intermetallic AuIn2 in Fm-3m, -0.5% uniaxial strain along [001] | r2SCAN | resistivity from phonons at 300 K (in the basal plane) 7.846 μΩ cm | resistivity from phonons at 300 K (along c) 7.968 μΩ cm | electron-phonon coupling constant λ 0.411 | electrons' mean free path at 300 K 15.07 nm [experiment: unstrained AuIn2 (Fm-3m): resistivity = 6.3 μΩ cm (273 K)]
BeTe in F-43m, +2% uniaxial strain along [111], other dimensions held | GW (G₀W₀@PBE) | calculated band gap 2.7 eV [experiment: unstrained BeTe (F-43m): band gap = 2.8 eV (indirect)]
B2 RuTi | PBE (remark: without LO-TO splitting) | top optical phonon 219 cm⁻¹
KO3Cl phase II | PBEsol | calculated band gap 5.0 eV [experiment: KO3Cl (P21/m): band gap = 8.0 eV (reflection and photoemission yield spectra)]
Cs3Bi in Fm-3m | HSE06 | calculated smallest direct gap 1.417 eV
zincblende zinc monosulfide | PBEsol | mean electron mass 0.17 electron masses [experiment: electron mass = 0.34 m_e (cubic)]
magnesite (magnesium carbonate) | PBEsol | hole mass (harmonic mean over directions) 3.157 m_e
B3 zinc monoxide | PET-OMAD-S (machine-learned potential) | shear modulus (Hill average) 38.53 GPa | Young's modulus (Hill average) 106.1 GPa | energy relative to the wurtzite structure 5.52 meV/atom | Poisson's ratio (Hill average) 0.376 | longitudinal speed of sound in a polycrystal 5.824 km/s | transverse speed of sound in a polycrystal 2.593 km/s [experiment: ZnO (P63mc): shear modulus = 45.5 GPa (298 K, isotropic average from single-crystal elastic constants), Young's modulus = 129 GPa (approximate, value used for microwire), Poisson's ratio = 0.36 (polycrystal, 298 K), longitudinal speed of sound = 6.33 km/s; ZnO (zincite, P63mc): transverse speed of sound = 2.95 km/s]
B1 hafnium(III) nitride, -1.2% biaxial strain in the (110) plane | PET-MAD-S 1.6 (machine-learned potential) | energy relative to the unstrained cell 4.533 meV/atom | mean in-plane stress, positive in tension -5.333 GPa
K3AuO (potassium auride oxide) in Pm-3m, -0.5% biaxial strain in the (001) plane | PBEsol (remark: doubtful) | mean electron mass 0.34 electron masses
padmaite (BiPdSe) | PBEsol | density of states within about 0.4 eV of the Fermi level 0.412 states/eV per atom | shear modulus (Hill average) 31.04 GPa | Young's modulus (Hill average) 83.99 GPa | elastic constant C11 146.2 GPa | elastic constant C12 69.84 GPa | elastic constant C44 27.01 GPa
intermetallic Pt2CuAl in P3m1 | PET-OMat-S (machine-learned potential) | lowest optical phonon at the zone centre (negative if imaginary) 49.44 cm⁻¹